CaSn2O3 [Pnma]
functional: HISS
calculated bandgap energy E$_{g}$ from HISS: 2.36 eV
calculated excess of the smallest direct bandgap over the fundamental bandgap at the HISS level: 0.06 eV

ZnBe$_{3}$Te$_{4}$ [P-43m]
functional: HISS
calculated bandgap energy E$_{g}$ from HISS: 2.96 eV
calculated excess of the smallest direct bandgap over the fundamental bandgap at the HISS level: 0.00 eV

Sr$_{4}$(CN$_{2}$)N$_{2}$ [Pnma]
functional: HISS
calculated bandgap energy E$_{g}$ from HISS: 2.54 eV
calculated excess of the smallest direct bandgap over the fundamental bandgap at the HISS level: 0.15 eV

HfOS [P2$_{1}$3]
functional: HISS
calculated bandgap energy E$_{g}$ from HISS: 4.57 eV
calculated excess of the smallest direct bandgap over the fundamental bandgap at the HISS level: 0.82 eV

CuInSiTe$_{4}$ [I-4]
functional: HISS
calculated bandgap energy E$_{g}$ from HISS: 1.98 eV
calculated excess of the smallest direct bandgap over the fundamental bandgap at the HISS level: 0.22 eV

CuCd$_{2}$InSe$_{4}$ [I-42m]
functional: HISS
calculated bandgap energy E$_{g}$ from HISS: 1.42 eV
calculated excess of the smallest direct bandgap over the fundamental bandgap at the HISS level: 0.00 eV
lab value: CuCd2InSe4 (alloy, F-43m): band gap = 1.05 eV

Zn$_{4}$Te$_{3}$Se [R3m]
functional: HISS
calculated bandgap energy E$_{g}$ from HISS: 1.94 eV
calculated excess of the smallest direct bandgap over the fundamental bandgap at the HISS level: 0.00 eV

AgMg2GaS4 [I-42m]
functional: HISS
calculated bandgap energy E$_{g}$ from HISS: 3.87 eV
calculated excess of the smallest direct bandgap over the fundamental bandgap at the HISS level: 0.05 eV